Calculated properties

PW91 run on BiSbSeTe2, point defect Pb_Bi in a sheet, substituted fraction x = 1/4 (remark: doubtful: the moment doesn't fit the electron count, so bands are partly filled on this k-mesh) finished: calculated largest gap near EF = 0.641 eV, calculated occupied-unoccupied gap = 0.000 eV
PBE run on ZnSiN2 in P3m1 finished: calculated largest gap near EF = 0.666 eV, calculated occupied-unoccupied gap = 0.666 eV
r2SCAN run on calcite-type GaBO3, point defect Cd_B, substituted fraction x = 1/8 finished: calculated largest gap near EF = 3.414 eV, calculated occupied-unoccupied gap = 0.000 eV
PBE+D3(BJ) run on Si3GeO8 in C2, neutral Si vacancy (site 2 of 2), 24-atom cell finished: calculated largest gap near EF = 2.491 eV, calculated occupied-unoccupied gap = 0.886 eV
vdW-DF-cx run on SiGe5N8 in R-3m finished: calculated largest gap near EF = 2.100 eV, calculated occupied-unoccupied gap = 2.100 eV
PBE0@PBE run on CaSrSTe in R3m, neutral point defect V_S, 28-atom supercell (remark: doubtful) finished: calculated largest gap near EF = 1.414 eV
PBE run on ceria (CeO2) in Fm-3m, neutral F interstitial, 24-atom cell finished: calculated largest gap near EF = 1.705 eV, calculated occupied-unoccupied gap = 0.000 eV; vs measured: undoped CeO2 (fluorite, Fm-3m): band gap 3.25 eV (powder, diffuse reflectance)
PBE0@PBE run on quartz-type GeO2 finished: calculated largest gap near EF = 6.055 eV, calculated occupied-unoccupied gap = 6.055 eV; vs measured: band gap 6.6 eV (hexagonal, quartz type)
HSE06 run on Al3ScO6 in R3, point defect Lu_Sc, substituted fraction x = 1/4 finished: calculated largest gap near EF = 7.018 eV, calculated occupied-unoccupied gap = 7.018 eV
HSE06 run on Ge3Si in P-1 finished: calculated largest gap near EF = 0.975 eV, calculated occupied-unoccupied gap = 0.975 eV
r2SCAN run on SnGe2N4 in Imma finished: calculated largest gap near EF = 1.142 eV, calculated occupied-unoccupied gap = 1.142 eV
LDA run on Al5Ga2As7 in P1 finished: calculated largest gap near EF = 1.345 eV, calculated occupied-unoccupied gap = 1.345 eV